First-principles data

MnCoP (Pnma) by r²SCAN => atomic volume 11.3 Å3/atom; vs measured: volume = 11.64 Å³/atom (diffraction)
kesterite SnBeCu₂S₄ by r²SCAN => atomic volume 18.4 Å3/atom
Ni4SnSb12 (Im-3) by r²SCAN+rVV10 => atomic volume 23.0 Å3/atom
Ruddlesden-Popper Ba2PbO4 (I4/mmm) by r²SCAN+rVV10 => atomic volume 17.6 Å3/atom; vs measured: volume = 17.53 Å³/atom (diffraction)
Co₁₀Sr₁₂O₂₇ (#1) by r²SCAN => atomic volume 13.1 Å3/atom
Ir₂Hf₃Y (#227) by r²SCAN => atomic volume 20.9 Å3/atom
CoPb₁₅S₄₈ (#8) by r²SCAN+rVV10 => atomic volume 25.7 Å3/atom
rock-salt SnAs (Fm-3m) by r²SCAN+rVV10 => atomic volume 23.4 Å3/atom
HgLi₂SiO₄ (#31) by r²SCAN => atomic volume 11.2 Å3/atom
Bi₂ZnBa (#139) by r²SCAN => atomic volume 32.4 Å3/atom
Re₆TlSe₈Cl₃ (#2) by r²SCAN+rVV10 => atomic volume 23.1 Å3/atom
Al₃InAs₄ (#215) by HSE => atomic volume 24.2 Å3/atom
Mn₈CaSr₈Na₇H₄₈ (#22) by r²SCAN => atomic volume 11.2 Å3/atom
Rb2MgI4 (I4/mmm) by r²SCAN+rVV10 => atomic volume 42.5 Å3/atom
Bi2TiO5 (Cmc21) by r²SCAN => atomic volume 15.5 Å3/atom
V₅Sb₄ (#87) by GGA-PBEsol => atomic volume 17.9 Å3/atom